Calculations on rock-salt silver(I) chloride (Fm3̄m, cubic) with PET-MAD-S 1.6 (machine-learned potential) yield an atomic volume of 21.5 A^3/atom. Experimentally, AgCl (Fm-3m) has a volume of 21.33 Å³/atom (diffraction).
Calculations on trigonal ordered Ti₀.₅Zr₀.₅SSe (P3m1, trigonal) with PET-OMat-S+D3(BJ) (machine-learned potential) yield an atomic volume of 21.3 A^3/atom.
Calculations on monoclinic KLaSiS₄ (P2₁/m, monoclinic) with BLYP+D3(BJ) yield a calculated minimum direct band gap of 2.752 eV.
Calculations on ilmenite-type magnesium metagermanate with GGA-PBEsol yield a static εr of 10.7. Measurements on MgGeO3 (Pbca) find a static permittivity of 6.8 (polycrystal, microwave dielectric measurement).
Calculations on tetragonal AgAuO (P4/mmm, tetragonal) (at 2.5 GPa) with GGA-PBE yield an atomic volume of 16.1 A^3/atom.
With GGA-PBE, we obtain for tetragonal ordered Ga₀.₅Al₀.₅N (P4/mmm, tetragonal) (-3% uniaxial strain along [001]) a lattice constant a of 2.984 Å, a lattice constant c of 4.054 Å, a density of 5.736 g/cm³, a mean nearest-neighbor separation of 2.027 Å, a shortest Ga–neighbor distance in the first coordination shell of 2.027 Å and a longest Ga–neighbour distance in the first coordination sphere of 2.110 Å.
Calculations on cubic Ti₃Ag (Pm3̄m, cubic) (+1% biaxial strain in the (001) plane) with GGA-PBEsol yield a N(E) within ~0.2 eV of EF of 1.870 states/eV per atom and a mean magnitude of the group velocity on the Fermi surface of 1.565 10⁵ m/s.
Calculations on trigonal CaZn₂P₂ (P3̄m1, trigonal) (+1.5% biaxial strain in the (11-20) plane) with HSE06@PBE yield a calculated minimum direct band gap of 1.851 eV.
With LDA, we obtain for SnSiO4 (P21/c) (+1% uniaxial strain along [100]) a calculated bandgap of 1.87 eV.
Calculations on trigonal TaWMoS₆ (P3m1, trigonal) (+1.5% biaxial strain in the (0001) plane) with LDA yield a N(E) within ~0.2 eV of EF of 0.275 states/eV per atom.
With GGA-PBE, we obtain for monoclinic Ti₃PtSi₄ (P2₁/m, monoclinic) (+2.4% uniaxial strain along [100], other dimensions held) a calculated bandgap of 0.00 eV.
With GGA-PBEsol, we obtain for cubic ZrAl (Pm3̄m, cubic) a N(E) within ~0.2 eV of EF of 1.120 states/eV per atom and a mean magnitude of the group velocity on the Fermi surface of 3.433 10⁵ m/s.
Calculations on CdHg3Se4 (P-43m) (-1.5% biaxial strain in the (001) plane) with r²SCAN yield a minimum optical phonon frequency ω_min at the Γ point (imaginary modes negative) of 10.80 cm-1.
Calculations on rhombohedral Zn₃GeO₄ (R3m, rhombohedral) (+0.5% biaxial strain in the (0001) plane) with rev-vdW-DF2 yield a strain energy Es of 0.379 meV atom⁻¹ and a half-trace of the in-plane stress tensor (compression negative) of 1.143 GPa.
Calculations on tetragonal K₅NBr₂ (P4/mmm, tetragonal) with PBE+D3 (remark: doubtful) yield a N(E) within ~0.2 eV of EF of 0.197 states/eV per atom.
With rev-vdW-DF2, we obtain for rhombohedral ordered Sn₀.₂Ge₀.₈S₀.₂Te₀.₈ (R3m, rhombohedral) an atomic volume of 27.1 A^3/atom.
With HSE06, we obtain for trigonal LaYTi₂O₆ (P3m1, trigonal) (on the lattice of LaYSc2O6) a magnetic moment per atom of 0.20 Bohr magnetons per atom.
With GGA-PBE, we obtain for orthorhombic Ni₃Pd (Pmmn, orthorhombic) (spins ferromagnetic) a ΔEf of 0.05 eV/atom.
Calculations on HgTe (P3221) (-2.25% uniaxial strain along [1-100]) with GGA-PBEsol yield a lattice constant a of 4.443 Å, a lattice constant c of 10.25 Å, a density of 9.199 g/cm³, a mean nearest-neighbor separation of 2.746 Å, a shortest Hg–neighbor distance in the first coordination shell of 2.745 Å and a longest Hg–neighbour distance in the first coordination sphere of 3.119 Å. When unstrained HgTe (zincblende, F-43m) is measured, the density is 8.12 g/cm³ (calculated from unit cell).
Calculations on triclinic scandium tantalate (P1̄, triclinic) (+0.5% uniaxial strain along [100]) with GGA-PBEsol yield a strain energy Es of 0.101 meV atom⁻¹ and a uniaxial stress (+ tensile, − compressive) of 1.121 GPa.
With r²SCAN, we obtain for tetragonal Ba₂TiSnO₆ (P4/mmm, tetragonal) (+2.4% biaxial strain in the (001) plane) a strain along the (001) plane normal of -1.520 %.
With PET-OMat-S (machine-learned potential), we obtain for rhombohedral ordered Sn₀.₅Ge₀.₅Te (R3̄m, rhombohedral) (+2% uniaxial strain along [11-20], other dimensions held) a strain energy Es of 2.642 meV atom⁻¹ and a uniaxial stress (+ tensile, − compressive) of 1.407 GPa.
Calculations on cubic Ba₂ZrPbO₆ (Fm3̄m, cubic) with GGA-PBE yield an atomic volume of 15.7 A^3/atom.
With PBE+U, we obtain for tetragonal GdNi₉Ge₄ (I4/mcm, tetragonal) a ΔEf of -0.39 eV/atom.
With GGA-PBE, we obtain for fcc iron (remark: not the ground state) a lattice constant a of 3.479 Å and an average of the 12 shortest interatomic distances from the Fe site of 2.460 Å. In experiments on it, a = 3.65 Å (γ, fcc, high-temperature phase).
With GGA-PBEsol, we obtain for orthorhombic Ti₂TaHfSi₄ (Pmmm, orthorhombic) (-1% biaxial strain in the (001) plane) a longest Hf–neighbour distance in the first coordination sphere of 2.927 Å and a strain along the (001) plane normal of 1.020 %.
With GGA-PBEsol, we obtain for trigonal Mn₂NiS₂Se (P3m1, trigonal) (+2% biaxial strain in the (11-20) plane) a lattice constant a of 3.528 Å, a lattice constant c of 8.729 Å, a density of 5.615 g/cm³, a mean nearest-neighbor separation of 2.382 Å, a shortest Ni–neighbor distance in the first coordination shell of 2.228 Å and a longest Ni–neighbour distance in the first coordination sphere of 2.270 Å.
Calculations on HfMoN2 (P-6m2) (at 12 GPa) with GGA-PBE yield an atomic volume of 10.6 A^3/atom.
Calculations on tetragonal Sr₂MnFeO₆ (P4/mmm, tetragonal) (+1.6% biaxial strain in the (100) plane) with MACE-MPA-0 (machine-learned potential) yield an atomic volume of 12.2 A^3/atom.
Calculations on tetragonal FeNi₂ (I4/mmm, tetragonal) (+1.6% biaxial strain in the (001) plane) with SevenNet-0 (machine-learned potential) yield a strain energy Es of 1.783 meV atom⁻¹ and a half-trace of the in-plane stress tensor (compression negative) of 1.541 GPa.
Calculations on Eu2ZrTiO6 (P4/mmm) with LAK (remark: doubtful) yield a N(E) within ~0.2 eV of EF of 0.332 states/eV per atom and a spin polarization near the Fermi level of 85.10 %.
Calculations on SnSi5C6 (C2) (at 10 GPa) with LDA yield an electron effective mass of 0.29 m₀.